crystal & symmetry & system & experiment & method & result \\
\hline
PdCuSnSb & P3m1, trigonal & lattice fixed to that of PdAuSnSb & - & r2SCAN meta-GGA & density of electronic states g(E) within roughly 0.2 eV on either side of the Fermi level 0.402 states/eV per atom; ⟨vF⟩ 8.716 10⁵ m/s; ħω_p (directional average) 6.474 eV; free-carrier plasma energy in the ab plane 6.894 eV; ωp ∥ c 5.541 eV; ρ × λ (directional average) 11.22 10⁻¹⁶ Ω m² \\
NaTl-type LiAl & - & biaxially strained by +2% in the (001) plane & - & PET-OMat-S (machine-learned potential) & V/N 16.2 Å³/atom \\
wurtzite BN & - & - & BN (hexagonal (h-BN), P63/mmc): smallest direct gap = 6.45 eV (film, doped, 300 K, photocurrent excitation spectroscopy) & GW (G0W0 from PBEsol) & theoretical direct band gap 10.24 eV \\
hexagonal close-packed Ti & - & biaxially strained by -3.6% in the (0001) plane & unstrained Ti (P63/mmc): volume = 17.64 Å³/atom (diffraction) & r2SCAN meta-GGA & V/N 16.5 Å³/atom \\
B3N2P & I-4m2, tetragonal & - & - & DFT (PBEsol) & V/N 7.6 Å³/atom \\
YGaN2 & P-4m2, tetragonal & - & - & PET-MAD-S 1.6 (machine-learned potential) & V/N 14.6 Å³/atom \\
cubic K3Bi & Fm-3m & at 0.5 GPa & - & r2SCAN meta-GGA & me* 0.11 m₀ \\
BaAlGeH & P3m1, trigonal & - & volume = 21.32 Å³/atom (300 K, diffraction) & DFT-LDA & V/N 20.2 Å³/atom \\